Calculated properties

At the GGA-PBE level, FeCoSn (P63/mmc) shows a maximum magnetic moment on an individual atom of 2.66 μB, a saturation magnetization of 0.90 T, a spin polarization ratio at the Fermi energy (absolute value) of 63 % and an energetic preference for ferromagnetism over the lowest-lying alternative ordering of 20 meV per magnetic atom. Experiment gives it a saturation moment per atom of 0.8567 μB (polycrystal, 5 K, SQUID magnetometry).
According to HSE, ordered Hf0.5Zr0.5O (P-6) has a calculated E_g^dir of 0.21 eV.
At the r²SCAN level, NiSbP (Cc) shows a calculated E_g of 0.55 eV.
At the HSE level, LiAlH4 (C2221) shows a calculated E_g^dir of 6.54 eV.
At the r2SCAN+D4 level, CONCl (P21) shows a calculated E_g of 3.26 eV.
At the HSE level, Ge shows a calculated E_g of 0.81 eV.
At the GGA-PBE level, CuSiNS (Pca21) shows a mass per unit volume of 3.95 g/cm^3, an E_hull (compound itself excluded from the hull) of 83 meV per atom and a cohesive energy per atom of 4.70 eV atom⁻¹.
At the r²SCAN level, La3RhPtAu4 (Amm2) shows a mass per unit volume of 11.60 g/cm^3, an E_hull (compound itself excluded from the hull) of 42 meV per atom, a cohesive energy per atom of 4.94 eV atom⁻¹ and a density of states at the Fermi level of 0.48 per eV per atom.
At the r²SCAN level, CaMn3C4 (P-43m) shows a volume of 12.7 Å3/atom.
According to r²SCAN, CaAlSiN3 (P21) has an enthalpy of formation of -1.53 eV atom⁻¹.
At the r²SCAN level, RbSrBr3 (Pnma) shows a mass per unit volume of 3.54 g/cm^3, an E_hull (compound itself excluded from the hull) of 9 meV per atom and a cohesive energy per atom of 3.57 eV atom⁻¹.
According to GGA-PBE, MoPt2Si3 (Pmc21) has a mass per unit volume of 10.55 g/cm^3, an E_hull (compound itself excluded from the hull) of -12 meV per atom, a cohesive energy per atom of 5.81 eV atom⁻¹ and a density of states at the Fermi level of 0.20 per eV per atom.